| Formula | Symmetry | System | lab value | Theory | Remark | Result |
|---|---|---|---|---|---|---|
| ordered Zr0.5Ti0.5S2 | P-4m2 | - | - | PBEsol | - | calculated smallest direct gap 0.281 eV |
| high quartz (silica) | - | biaxial ε∥ = +0.5%, (0001) plane | unstrained SiO2 (P6222): volume = 13.23 Å³/atom (diffraction) | PBE | - | volume 14.1 Å³/atom |
| CoNi2Si6 | I4/mmm | - | - | PBE | - | density of electronic states g(E) within roughly 0.2 eV on either side of the Fermi level 0.172 states/eV per atom |
| cadmium sulfide (CdS) | P63mc | - | CdS (cubic, F-43m): band gap = 2.5 eV (direct) | PBE | - | calculated smallest direct gap 1.055 eV |
| YGaAl2N4 | C2/m | in the YScAl2N4 lattice | - | PBEsol | - | lowest zone-center optical phonon frequency (negative if imaginary) 64.99 cm⁻¹; average high-frequency dielectric constant 7.907; long-wavelength refractive index n∞ averaged over polarisation directions 2.812 |
| TiTaAl6 | Cmmm | - | - | PET-MAD-S 1.6 (machine-learned potential) | - | ΔHf -0.41 eV per atom |
| ScAl5N6 | P3m1 | - | - | PBEsol | - | hole effective mass (harmonic mean over directions) 1.393 m_0; modulus of rigidity (Hill average) 87.49 GPa; Young's modulus (Voigt–Reuss–Hill average) 227.3 GPa; C11 337.6 GPa; C12 125.4 GPa |
| MgCuP | Pnma | biaxial ε∥ = +2%, (100) plane | - | PBEsol | - | lowest zone-center optical phonon frequency (negative if imaginary) 60.20 cm⁻¹ |
| Ti2Fe4SnC | R-3m | - | - | PET-OMat-S (machine-learned potential) | - | C44 45.59 GPa |
| LiNbO3-type lithium tantalate | - | - | formation enthalpy = -1416 kJ/mol (rhombohedral, powder, 298 K, oxide melt solution calorimetry with thermochemical cycle) | PBE | doubtful: it includes the strain energy of another functional's geometry | ΔHf -2.71 eV per atom |
| Ti6GaSn | P-6m2 | - | - | PBEsol | - | ΔHf -0.34 eV per atom |
| gray tin (tin) | - | - | bulk modulus = 43 GPa (diamond cubic (alpha)) | revTPSS | - | incompressibility 42 GPa |
| pyrite-type palladium diselenide | - | - | PdSe2 (distorted pyrite-type orthorhombic, Pbca): density = 6.77 g/cm³ | PBE | - | lattice constant a 6.268 Å; crystal density 7.131 g/cm^3; ⟨dNN⟩ 2.501 Å |
| PdRuSi2 | Pmc21 | - | - | SevenNet-l3i5 (machine-learned potential) | - | lowest zone-center optical phonon frequency (negative if imaginary) 76.63 cm⁻¹ |
| HAlO2 | Pnnm | - | - | HSE06@PBE | - | calculated Eg 7.98 eV |
| tetragonal perovskite barium titanate | - | - | band gap = 3.3 eV (tetragonal) | HSE06 | - | calculated Eg 3.27 eV |